Calculated properties

compound; space group; case; method; remark; result; experiment
ordered Hf0.5Ti0.5N; P4/mmm; +1% (100) biaxial strain, out-of-plane dimension fixed; WC; -; "density of states within about 0.2 eV of the Fermi level 0.406 states/eV per atom; mean Fermi velocity 7.439 10⁵ m/s"; -
PbBeS2; R-3m; -; r²SCAN+rVV10; -; density of states within about 0.2 eV of the Fermi level 0.058 states/eV per atom; -
CoAgCu2Al6; P3m1; +1.6% uniaxial strain along [0001]; GGA-PBEsol; -; "density of states within about 0.2 eV of the Fermi level 0.215 states/eV per atom; uniaxial stress, positive in tension 3.635 GPa"; -
Si5C3Ge2; Cm; +3.6% uniaxial strain along [001]; GFN1-xTB (tight binding); doubtful: this method may have relaxed the cell to another structure than the given one; "density of states within about 0.2 eV of the Fermi level 0.251 states/eV per atom; energy relative to the unstrained cell 8.254 meV/atom; uniaxial stress, positive in tension 4.907 GPa"; -
SrBaMn2O5; Pmmm; -; GGA-PBE; -; "density of states within about 0.2 eV of the Fermi level 0.137 states/eV per atom; spin polarisation near the Fermi level 35.01 %; largest spin moment on one atom 3.393 μB"; -
S; C2/m; -; PBE+rVV10L; doubtful: the k-mesh, or the interpolation on it, may be too coarse; "density of states within about 0.2 eV of the Fermi level 0.163 states/eV per atom; mean Fermi velocity 5.738 10⁵ m/s"; -
KScPb2Se6; Amm2; -; PW91; -; density of states within about 0.2 eV of the Fermi level 0.223 states/eV per atom; -
CuCoNi2Al4; Pmmm; -2% uniaxial strain parallel to [010]; GGA-PBE; -; density of states within about 0.2 eV of the Fermi level 0.476 states/eV per atom; -
4H-Ag; P63/mmc; started as P63/mmc; SCAN; -; "density of states within about 0.2 eV of the Fermi level 0.264 states/eV per atom; mean Fermi velocity 14.13 10⁵ m/s"; -
Co3Pt; Pm-3m; at 20 GPa; DFT-LDA; -; "density of states within about 0.2 eV of the Fermi level 1.311 states/eV per atom; mean Fermi velocity 3.256 10⁵ m/s; spin polarisation near the Fermi level -34.77 %; largest spin moment on one atom 1.502 μB"; -
Mo2Ru2CP3; P3m1; ε_biax = +2.25% in the (0001) plane; r2SCAN meta-GGA; -; "density of states within about 0.2 eV of the Fermi level 0.573 states/eV per atom; energy relative to the unstrained cell 14.41 meV/atom; mean in-plane stress, positive in tension 7.675 GPa"; -
KWN2F; P4/mmm; -; rSCAN; -; density of states within about 0.2 eV of the Fermi level 0.320 states/eV per atom; -
ordered W0.25Mo0.75C; Pmm2; +2.4% (001) biaxial strain, out-of-plane dimension fixed; GGA-PBE; -; "density of states within about 0.2 eV of the Fermi level 0.210 states/eV per atom; energy relative to the unstrained cell 31.95 meV/atom; mean in-plane stress, positive in tension 19.41 GPa"; -
NiNbO2S2; Pm; under 8 GPa; GGA-PBE; -; density of states within about 0.2 eV of the Fermi level 0.535 states/eV per atom; -
TiWAl6; P4/mmm; -2.4% biaxial strain in the (001) plane; PW91; -; "density of states within about 0.2 eV of the Fermi level 0.310 states/eV per atom; energy relative to the unstrained cell 18.25 meV/atom; mean in-plane stress, positive in tension -8.164 GPa"; -
LiMoSe2; R-3m; -; LAK; -; "density of states within about 0.2 eV of the Fermi level 0.752 states/eV per atom; mean Fermi velocity 3.177 10⁵ m/s"; -
NbMoN2; P-6m2; in the WMoN2 lattice; GGA-PBEsol; -; density of states within about 0.2 eV of the Fermi level 0.385 states/eV per atom; -
PtSeTe; P3m1; under uniaxial strain of +2% in the [1-100] direction, other dimensions fixed; PBE+D3(BJ); -; "density of states within about 0.2 eV of the Fermi level 0.338 states/eV per atom; mean Fermi velocity 5.321 10⁵ m/s; energy relative to the unstrained cell 4.502 meV/atom; uniaxial stress, positive in tension 3.316 GPa"; -
HfTiGa4; Pmmm; -; GGA-PBE; -; density of states within about 0.2 eV of the Fermi level 0.476 states/eV per atom; -
PtPdSi2; Pmn21; shear strain of +3.38% between the [001] and [100] directions; RPBE; -; density of states within about 0.2 eV of the Fermi level 0.239 states/eV per atom; -
TiYO3; P3m1; under 10 GPa; DFT-LDA; -; "density of states within about 0.2 eV of the Fermi level 0.461 states/eV per atom; spin polarisation near the Fermi level 74.51 %; largest spin moment on one atom 0.937 μB"; TiYO3 (Pnma) at ambient pressure: ordered moment 0.77 μB (powder, for Ti, low temperature, neutron diffraction)
CuO (copper monoxide); P42/mmc; ε_biax = -0.75% in the (001) plane; DFT-LDA; -; "density of states within about 0.2 eV of the Fermi level 0.551 states/eV per atom; mean Fermi velocity 3.054 10⁵ m/s; energy relative to the unstrained cell 0.872 meV/atom; mean in-plane stress, positive in tension -1.535 GPa"; -
TaP (tantalum monophosphide); P-6m2; -; r2SCAN meta-GGA; -; "density of states within about 0.2 eV of the Fermi level 0.142 states/eV per atom; shear modulus (Hill average) 132.2 GPa; Young's modulus (Hill average) 328.1 GPa; elastic constant C11 307.9 GPa; elastic constant C12 122.7 GPa; elastic constant C13 159.3 GPa"; -
Co (cobalt metal); Fm-3m; -; rSCAN; -; "density of states within about 0.2 eV of the Fermi level 0.701 states/eV per atom; mean Fermi velocity 5.311 10⁵ m/s; spin polarisation near the Fermi level -65.86 %; largest spin moment on one atom 1.961 μB"; Co (cubic close-packed (fcc), nanocrystalline, Fm-3m): ordered moment 1.8 μB (film, 21.6 nm, for Co, 300 K, SQUID magnetometry)
IrPtNiAl3; P4mm; -; GGA-PBE; -; density of states within about 0.2 eV of the Fermi level 0.324 states/eV per atom; -
Cu2InSb; Pmma; on the lattice of Ni2InSb; DFT-LDA; -; density of states within about 0.2 eV of the Fermi level 0.279 states/eV per atom; -
PtSi (platinum monosilicide); P213; in the CoSi lattice; GGA-PBEsol; doubtful; density of states within about 0.2 eV of the Fermi level 0.235 states/eV per atom; -
SnGeCO; P3m1; -; r²SCAN+rVV10; doubtful; density of states within about 0.2 eV of the Fermi level 0.053 states/eV per atom; -
NbMoTe4; -; sheet; GGA-PBEsol; -; density of states within about 0.2 eV of the Fermi level 0.756 states/eV per atom; -
AlB2-type tantalum diboride; -; -; SCAN; -; "density of states within about 0.2 eV of the Fermi level 0.307 states/eV per atom; mean Fermi velocity 9.332 10⁵ m/s"; -
SnSSe; -; sheet, in the WSSe lattice; DFT-LDA; -; density of states within about 0.2 eV of the Fermi level 0.546 states/eV per atom; -
CdGe2SnO5; P3m1; -; DFT-LDA; -; density of states within about 0.2 eV of the Fermi level 0.094 states/eV per atom; -